crystal & symmetry & case & observed & functional & result \\
\hline
InGaO3 II & - & r²SCAN-relaxed geometry & InGaO3 (β-Ga2O3 type, C2/m): band gap 3.3 eV (approximate) & CAM-B3LYP & computed smallest direct gap 6.59 eV \\
tetragonal zirconium(IV) oxide & - & - & a = 3.592, c = 5.179 Å (diffraction) & RPBE & cell parameter a 3.645 angstrom; lattice parameter c 5.373 angstrom \\
aragonite calcium carbonate & - & - & volume 11.35 Å³/atom (diffraction) & r2SCAN+rVV10 & mean atomic volume 11 Å³ per atom \\
TiS3 & P21/m & on the r2SCAN+rVV10 structure & band gap 0.9 eV (77 K, photocurrent spectroscopy) & G0W0 from r2SCAN & computed electronic band gap 1.2 eV \\
Bi4Si3O12 & I-43d & - & optical gap 4.35 eV (single crystal, transmission cut-off wavelength) & r2SCAN0 & computed smallest direct gap 6.58 eV \\
Ba2In2Se5 & Pbca & - & - & PBE+D3 & formation energy -1.3 eV atom⁻¹ \\
rutile-type zinc(II) fluoride & - & - & shear modulus 39.4 GPa, Poisson's ratio 0.334 (rutile, 296 K, Hill average from single-crystal elastic constants, ultrasonic pulse), C11 125.5 GPa, C12 91.8 GPa, C13 83 GPa & HSE06+D3 & shear modulus (isotropic average) 38.2 GPa; polycrystalline elastic modulus E 103 GPa; orientation-averaged Poisson's ratio 0.350; elastic stiffness c11 131 GPa; elastic stiffness c12 103 GPa; elastic stiffness c13 93.5 GPa \\
NaIn(TeO3)2 & Pbca & - & - & HSE06, corrected for spin-orbit coupling & computed electronic band gap 4.3 eV \\
fluorite-type barium difluoride & - & - & zone-centre LO phonon 319 cm⁻¹ (fluorite) & HSE06+D3 & NAC-corrected ω_max at Γ 347 1/cm; Γ-point LO phonon wavenumber 347 1/cm \\
O'3-NaNiO2 & C2/m & - & - & r2SCAN0 & formation energy -1.6 eV atom⁻¹ \\
Cs2Hg6S7 & P42nm & - & band gap 1.63 eV (single crystal, direct, undoped) & BEEF-vdW & computed smallest direct gap 0.67 eV \\
defect stannite HgIn2Te4 & - & geometry optimized at the r²SCAN+rVV10 level & band gap 0.9 eV (defect stannite, single crystal, 300 K, direct, E perpendicular to c, electroreflectance) & r2SCAN+rVV10 with independent particles and G0W0's gap, where absorption reaches 1 per μm & computed optical band gap 1.40 eV \\
diamond cubic elemental silicon & - & - & zone-centre LO phonon 15.53 THz (degenerate LO and TO at zone centre) & HSE06+D3 & NAC-corrected ω_max at Γ 543 1/cm \\
CsInTe2 & C2/c & - & - & B3LYP & cell parameter a 12.916 angstrom; unit-cell edge length b 12.916 angstrom; lattice parameter c 18.597 angstrom; lattice angle β 100.02 degrees \\
zinc blende boron nitride & - & - & volume 5.91 Å³/atom (diffraction) & HSE06 & mean atomic volume 6 Å³ per atom \\
Hf3Si2 & P4/mbm & - & - & PBE0 & mean atomic volume 18 Å³ per atom \\